Computed values

Ge5Si2C (Cmm2, #35), N_C defect, on 1 of 4 sublattice sites | r2SCAN+D3(BJ)-ATM | electronic density of states near the Fermi level (within about 0.4 eV): 0.117 states/eV per atom
Fe3Ni8 (C2/m), (001) surface, 8.6 Å film | r2SCAN meta-GGA | electronic density of states near the Fermi level (within about 0.2 eV): 0.774 states/eV per atom | spin polarization near the Fermi level: -64.80 % | largest atomic spin magnetic moment: 3.237 Bohr magnetons
Ba2HgAsSb (P21/m), (010) surface, 14.1 Å film | DFT (PBEsol) | VBM depth below vacuum: 3.8 eV
Ru2Co3Al5 (101) (P4/mmm, #123), film thickness 11.3 Å | r2SCAN+rVV10 | WF: 4.0 eV
HfTi2Se (Cmcm), (010) surface, 14.6 Å film | rev-vdW-DF2 | electronic density of states near the Fermi level (within about 0.2 eV): 1.014 states/eV per atom
Hf2TaSn2Se10 (C2/m, #12), 2D form, 1-layer slab | DFT (PBEsol) | WF: 5.4 eV
Ti4CoSn (101) (P4/mcc, #124), film thickness 6.0 Å | r2SCAN+rVV10 | surface formation energy: 1.8 J m⁻²
Cu2GeO3 (Cc), (010) surface, 15.9 Å film | HSE06 hybrid DFT | average nearest-neighbor distance: 1.800 angstrom | closest atom–atom distance: 1.709 angstrom
Hf3Cu (110) (P4/mmm, #123), film thickness 11.0 Å | MS-PBEl | WF: 3.8 eV
ZrBrCl (R3m), sheet, 1 layer | HSE06+D3(BJ) (remark: doubtful) | VBM depth below vacuum: 4.4 eV
GeSiCSn (010) (Pmm2, #25), film thickness 13.2 Å | HSE06 hybrid DFT | WF: 4.2 eV
SrMgAl4 (P6/mmm) | vdW-DF2 | E_f: -0.2 eV atom⁻¹
Mo2S3Te (Cm) | r2SCAN0 | computed band gap Eg: 2.1 eV
Ta5Sb4 (I4/m, #87) | HSE06 hybrid DFT (remark: doubtful: it includes the strain energy of another functional's geometry) | E_f: -0.3 eV atom⁻¹
wurtzite InAs | HSE06 hybrid DFT | computed largest energy gap near the Fermi level: 0.449 eV | computed occupied-unoccupied gap: 0.449 eV [experimental value: InAs (wurtzite, P63mc): band gap 0.48 eV (nanostructure, 10 K, polarized photocurrent spectroscopy)]
MnNiSn (11-20) (P63/mmc, #194), film thickness 4.3 Å | DFT (PBEsol) | WF: 4.6 eV
Ti3RhZn2 (P4mm, #99), Cd_Zn defect (next to 1 Rh, 9 Ti and 4 Zn), on 1 of 8 sublattice sites | PET-OMat-S (machine-learned potential) | ΔE_sub: 0.6 eV
β-NiC2O4 | PBEsol+SOC (remark: not the ground state) | largest atomic spin magnetic moment: 1.605 Bohr magnetons | maximum absolute local orbital moment: 0.147 Bohr magnetons
Ba2ZnIn, (110) film, about 14 Å thick, with Y for the outermost Ba | r2SCAN meta-GGA | WF: 3.5 eV
Ta2Se3Te (P-6m2, #187), Cl_Se defect (site 3 of 3), on 1 of 18 sublattice sites | PET-MAD-S 1.6 (machine-learned potential) (remark: doubtful: it includes the strain energy of another functional's geometry) | ΔE_sub: -0.7 eV
MgCdHg8S8Se2 (C2, #5) | r2SCAN meta-GGA | enthalpy of mixing ΔH_mix from the Imm2 end members MgHg4S4Se and CdHg4S4Se: 0.432 meV per atom
GaNbO4 (110) (I41md, #109), film thickness 7.0 Å | SevenNet-l3i5 (machine-learned potential) | surface formation energy: 0.7 J m⁻²
Ca4Al3Si (Pmm2, #25), Ga_Si defect, on 1 of 4 sublattice sites | DFT-LDA | electronic density of states near the Fermi level (within about 0.4 eV): 0.629 states/eV per atom
KZn2BO3Br2 (R32, #155), Sb_Zn defect, on 1 of 14 sublattice sites | r2SCAN meta-GGA | ΔE_sub: 3.9 eV
Y4SiSb2 (I-42d, #122), Bi_Sb defect, on 1 of 8 sublattice sites | r2SCAN+rVV10 | electronic density of states near the Fermi level (within about 0.4 eV): 0.761 states/eV per atom
MnFe2PtNi2 (110) (P4mm, #99), film thickness 7.4 Å | N12 (remark: not the ground state) | WF: 4.4 eV
MgV2O4 (I41/amd), Pb substituting for V, 1 in 8 | HISS | net spin magnetization integrated over the cell: 1 Bohr magnetons | largest atomic spin magnetic moment: 1.673 Bohr magnetons
In4Al2P5As (Cm, #8), neutral Vac_In defect (site 2 of 4), 48-atom supercell | r2SCAN+D3(BJ) | net spin magnetization integrated over the cell: 3 Bohr magnetons | largest atomic spin magnetic moment: 0.416 Bohr magnetons
KPtO6I (P312), (11-20) surface, 5.2 Å film | HSE06 hybrid DFT | average nearest-neighbor distance: 1.906 angstrom | separation of the film's two opposite outermost atomic planes: 4.517 angstrom | closest atom–atom distance: 1.767 angstrom
Sr4AsP3F4 (Cm) | MS1 | electronic density of states near the Fermi level (within about 0.4 eV): 0.153 states/eV per atom
Zr6NbC7 (R-3m), neutral Zr vacancy (site 1 of 3), 42-atom cell, from the pure elements | r2SCAN meta-GGA (remark: doubtful: the cell's symmetry or starting geometry may have kept it from a lower structure) | defect formation enthalpy ΔHf: 9.5 eV
CeAgGe (11-20) (P63mc, #186), film thickness 6.7 Å | DFT (PBEsol) | surface formation energy: 1.3 J m⁻²